Simulation summary

Compound & Symmetry & Case & Functional & Remark & Result & measured \\
\hline
Ni5Ru & No. 38 & +2.4% biaxial strain in the (010) plane & r2SCAN & doubtful & energy relative to the unstrained cell 15.11 meV/atom; mean in-plane stress, positive in tension 8.963 GPa & - \\
Ni4Hf8As3P & No. 8 & +1.5% biaxial strain in the (001) plane & PBEsol & - & density of states within about 0.4 eV of the Fermi level 0.690 states/eV per atom; energy relative to the unstrained cell 6.732 meV/atom; mean in-plane stress, positive in tension 4.123 GPa & - \\
HgZnCd4Se5Te & No. 8 & - & PBEsol & doubtful: the gap is so narrow that the bands may be crossed or inverted & theoretical band gap 0.0 eV & - \\
hexagonal tungstic oxide & No. 191 & +2.25% shear strain between [1-100] and [0001] & r2SCAN & - & mean electron mass 0.28 m_e & unstrained WO3 (P21/c): electron mass = 0.9 m_e (298 K, approximate value) \\
Ir6CoRu & No. 123 & - & MACE-MPA-0 (machine-learned potential) & - & volume 14 Å³/atom & - \\
C2H8FN4O4P & No. 9 & - & HSE06+D3 & - & volume 9 Å³/atom & volume = 9.40 Å³/atom (120 K, diffraction) \\
Bi2AlSr & No. 123 & - & HSE06 & - & theoretical band gap 0.0 eV & - \\
CrLiTe2 & No. 164 & - & WC & without LO-TO splitting & top optical phonon 279 cm-1 & - \\
HgAs2 & No. 33 & - & TASK & - & mean electron mass 0.14 m_e & - \\
ZnAgAsO4 & No. 82 & - & Hartree-Fock & - & volume 16 Å³/atom & - \\
zinc blende beryllium telluride & - & +2.4% uniaxial strain along [110], other dimensions held & WC & - & hole mass (harmonic mean over directions) 0.285 m_e & - \\
ZnCuPt2 & No. 139 & - & r2SCAN & - & volume 14 Å³/atom & - \\